Calculated properties

Q: What does DFT-PBEsol give for Sr2Ga3Al [P-6m2]?
A: The volume per atom is 25.5 Å3/atom.

Task: estimate the PET-OMat-S (machine-learned potential) result for WV2TaC4 [R3m].
Answer: volume per atom 10.0 Å3/atom

Q: What does DFT (r2SCAN) give for ScGaAlN3 [I4mm] (at 2.5 GPa)?
A: The volume per atom is 9.7 Å3/atom.

Q: What does PET-OMat-S (machine-learned potential) give for Ba$_{4}$Y$_{3}$LuO$_{10}$ [Cm] (ε$_{biax}$ = -2% in the (010) plane)?
A: The volume per atom is 18.5 Å3/atom.

Q: What does rVV10 give for Bi$_{3}$S$_{3}$O$_{2}$ [I4/mmm] (ε$_{biax}$ = +1.6% in the (001) plane)?
A: The volume per atom is 22.0 Å3/atom.
In experiments on unstrained Bi3S3O2 (I4/mmm), the volume is 20.31 Å³/atom (diffraction).

Q: What does vdW-DF3-opt2 give for PdSb2 [Pnnm] (+2.4% uniaxial strain along [010])?
A: The volume per atom is 24.3 Å3/atom.
Experiment gives unstrained PdSb2 (Pa-3) a volume of 22.45 Å³/atom (diffraction).

Q: What does PBEsol+D3 give for Li2MgZnH6 [R3]?
A: The volume per atom is 8.5 Å3/atom.

Task: estimate the PBEsol+D3(BJ) result for hexagonal lithium antimonide [P6$_{3}$/mmc].
Answer: volume per atom 18.1 Å3/atom
As measured, Li3Sb (P63/mmc) has a volume of 19.88 Å³/atom (diffraction).

Task: estimate the CAM-B3LYP result for AgBiF$_{4}$ [I4$_{1}$/amd].
Answer: volume per atom 15.4 Å3/atom

Q: What does r²SCAN-L give for V$_{7}$Ru [Im$\bar{3}$m]?
A: The volume per atom is 13.3 Å3/atom.

Task: estimate the hybrid DFT (HSE06) result for Mg$_{3}$La$_{2}$Cu [Pmm2].
Answer: volume per atom 26.6 Å3/atom

Task: estimate the DFT (r2SCAN) result for AlIn$_{2}$GaS$_{2}$Se$_{4}$ [P1].
Answer: volume per atom 26.6 Å3/atom

Q: What does DFT-PBEsol give for Ta2Se5 [C2/c]?
A: The volume per atom is 23.2 Å3/atom.

Q: What does hybrid DFT (HSE06) give for Zn4SSe2Te [Pmm2]?
A: The volume per atom is 23.6 Å3/atom.

Task: estimate the r²SCAN+SOC result for Ga$_{3}$SbN$_{3}$As [P3m1].
Answer: volume per atom 15.9 Å3/atom

Q: What does DFT (LDA) give for Si$_{4}$C$_{3}$Ge [I$\bar{4}$2m]?
A: The volume per atom is 12.3 Å3/atom.

Q: What does DFT-PBEsol give for Li$_{4}$BaSb$_{2}$ [R$\bar{3}$m]?
A: The volume per atom is 23.9 Å3/atom.

Q: What does PET-OMat-S+D3(BJ) (machine-learned potential) give for copper metasilicate [Pmma] (remark: not the ground state)?
A: The volume per atom is 11.6 Å3/atom.
In experiments on CuSiO3 (R-3), the volume is 15.50 Å³/atom (diffraction).

Task: estimate the DFT (LDA) result for beta-hafnium nitride bromide.
Answer: volume per atom 17.6 Å3/atom
In experiments on HfNBr (Pmmn), the volume is 21.12 Å³/atom (diffraction).

Q: What does DFT-PBEsol give for Ti$_{4}$Al [I4/m]?
A: The volume per atom is 16.3 Å3/atom.

Q: What does MS1 give for GaAl$_{3}$N$_{2}$As$_{2}$ [P3m1]?
A: The volume per atom is 16.5 Å3/atom.

Q: What does r²SCAN-L give for AgAuSn [R-3m]?
A: The volume per atom is 22.3 Å3/atom.

Q: What does DFT-PBEsol give for SnGe$_{2}$SiO$_{8}$ [P$\bar{4}$]?
A: The volume per atom is 16.9 Å3/atom.

Q: What does r²SCAN+D3(BJ) give for In$_{2}$AlBAs$_{4}$ [Amm2]?
A: The volume per atom is 22.7 Å3/atom.